First-principles data

InAl3Sb4 (space group Pmm2)
functional: HSE06
wavenumber of the lowest-lying optical phonon at the Brillouin zone centre (negative if imaginary): 49.78 1/cm

cubic SnPd2Mn (space group #225)
functional: HSE06
DOS near E_F (about ±0.2 eV): 0.304 states/eV per atom
electron spin polarization in an energy window around E_F: -7.50 %
maximum local spin moment: 4.500 μB
experimental value: ordered moment 4.2 μB (for Mn)

Cu3Au-type Ir3V
functional: LDA
DOS near E_F (about ±0.2 eV): 0.555 states/eV per atom
Fermi-surface average of v_F: 4.802 10⁵ m/s

tetragonal Rb2SeCl4IBr (space group #107)
functional: PBEsol+D3(BJ)-ATM
ε_∞ (isotropic average): 4.792
directionally averaged long-wavelength refractive index: 2.189

TaNb2Mo3 (space group P4/mmm)
functional: PET-MAD-S 1.6 (machine-learned potential)
atomic volume: 16.8 Å3/atom

Cu3Rh2Pt (space group P3m1)
functional: PBEsol
remark: without LO-TO splitting
highest-frequency Γ mode without LO–TO splitting: 269 1/cm

Ca2PdCuP2 (space group P-6m2)
functional: HSE06
remark: without LO-TO splitting
highest-frequency Γ mode without LO–TO splitting: 344 1/cm

tetragonal In2AgSbTe2 (space group #119)
functional: PET-OMAD-S (machine-learned potential)
remark: without LO-TO splitting
highest-frequency Γ mode without LO–TO splitting: 178 1/cm

In2Te5 (space group C2/m), +2.25% uniaxial strain along [010]
functional: HSE06+D3(BJ)
calculated E_g^dir: 1.418 eV
elastic strain energy: 2.674 meV/atom
σ_uniaxial (tensile > 0): 1.193 GPa

Hg3Zn3SeS3Te2 (space group Cm)
functional: r²SCAN+D3(BJ)
atomic volume: 25.7 Å3/atom

tetragonal In2ZnLaAg (space group #119)
functional: r²SCAN+SOC
atomic volume: 23.9 Å3/atom

rhombohedral ZnBeMg2S4 (space group #160)
functional: PET-OMat-S (machine-learned potential)
remark: without LO-TO splitting
highest-frequency Γ mode without LO–TO splitting: 603 1/cm

BaNiRhP2 (space group I-4m2)
functional: HSE06
ΔE_f: -0.92 eV/atom

cubic Li12Sb3As (space group #221)
functional: r2SCAN
electron effective mass: 0.37 mₑ

SrYSi (space group P4/nmm)
functional: PBEsol
bulk modulus: 41 GPa

GaS (space group Pnnm), -1% uniaxial strain along [100]
functional: HSE06
calculated energy gap: 2.68 eV
experimental value: unstrained GaS (2H beta layered hexagonal, P63/mmc): band gap 2.58 eV (300 K, optical absorption)

monoclinic Ga2AlLi3O6 (space group #12)
functional: PBEsol
directionally averaged hole effective mass (harmonic mean): 1.607 mₑ
arithmetic mean of the Voigt and Reuss shear moduli: 87.78 GPa
VRH Young's modulus: 217.1 GPa
ν_VRH: 0.237
polycrystalline longitudinal sound velocity: 7.464 km s⁻¹

trigonal Bi2SrO6 (space group #162), pressurized to 12 GPa
functional: PBEsol
atomic volume: 14.0 Å3/atom
experimental value: Bi2SrO6 (P-31m) at ambient pressure: volume 15.77 Å³/atom (diffraction)

IrRuCu2Al4 (space group Cmm2)
functional: WC
DOS near E_F (about ±0.2 eV): 0.335 states/eV per atom

hexagonal Ru6VW (space group #187)
functional: HSE06
DOS near E_F (about ±0.2 eV): 1.002 states/eV per atom

rhombohedral BiSnSe3 (space group #148)
functional: rVV10
elastic stiffness c44: 11.15 GPa
ν_VRH: 0.303

tetragonal ZrBaN2 (space group #122)
functional: r2SCAN
remark: doubtful
electron effective mass: 0.88 mₑ

tetragonal Al3N2Sb (space group #119)
functional: LDA
DOS near E_F (about ±0.2 eV): 0.329 states/eV per atom

monoclinic Al2LiS3I (space group #8)
functional: PBEsol
atomic volume: 23.2 Å3/atom